[LDA] ordered MgSe0.5Te0.5 (P3m1) (remark: without LO-TO splitting): highest-frequency Γ mode without LO–TO splitting = 299 1/cm
[HSE06] ordered Zr0.5Ti0.5O2 (C2), -1.5% biaxial strain in the (001) plane: calculated band gap = 4.03 eV; vs measured: unstrained Zr0.5Ti0.5O2 (alloy, Pbcn): band gap 3.65 eV (diffuse reflectance at room temperature)
[GGA-PBEsol] Mg2Cd5STe6 (R3m), -1.2% biaxial strain in the (0001) plane: calculated band gap = 0.40 eV
[GGA-PBEsol] Sr2Se3 (I41md), at 4 GPa: V/N = 24.8 Å³/atom
[r²SCAN] wolframite-type gallium orthotantalate, +1.2% biaxial strain in the (001) plane: wavenumber of the lowest-lying optical phonon at the Brillouin zone centre (negative if imaginary) = 113.2 1/cm
[r²SCAN] InScO3 (R3c): elastic constant C33 = 242.0 GPa, elastic constant C44 = 77.22 GPa, Poisson's ratio ν_H in the Hill approximation = 0.316, polycrystalline longitudinal elastic wave velocity v_l = 7.099 km/s, polycrystalline transverse sound velocity = 3.679 km/s, θ_D from elastic constants = 530.9 K
[GGA-PBEsol] Hf2ZrCN2 (P3m1): wavenumber of the lowest-lying optical phonon at the Brillouin zone centre (negative if imaginary) = 103.8 1/cm
[SevenNet-l3i5 (machine-learned potential)] Sb2Ga2S5Se (C2): ΔH_f = -0.38 eV/atom
[GGA-PBEsol] zinc monoselenide (ZnSe) (R3m), -1% biaxial strain in the (0001) plane (remark: without LO-TO splitting): highest-frequency Γ mode without LO–TO splitting = 238 1/cm; vs measured: unstrained ZnSe (zincblende, F-43m): highest zone-centre phonon 207 cm⁻¹ (Raman scattering)
[HSE06] VSn3S5Se3 (Pm) (remark: doubtful: it includes the strain energy of another functional's geometry): ΔH_f = -0.46 eV/atom
[GGA-PBEsol] InGa5AlAs7 (R3m): elastic constant C33 = 137.4 GPa, elastic constant C44 = 34.41 GPa, Poisson's ratio ν_H in the Hill approximation = 0.255, theoretical Vickers hardness (H_v, empirical model) = 5.919 GPa, polycrystalline longitudinal elastic wave velocity v_l = 4.816 km/s, polycrystalline transverse sound velocity = 2.763 km/s
[PET-OMAD-S (machine-learned potential)] Pb3Sn2SeTe4 (R3m): Voigt–Reuss–Hill shear modulus = 20.98 GPa, Hill-averaged Young's modulus = 53.94 GPa, elastic constant C11 = 69.92 GPa, elastic constant C12 = 19.85 GPa, elastic constant C13 = 36.03 GPa, elastic constant C33 = 53.87 GPa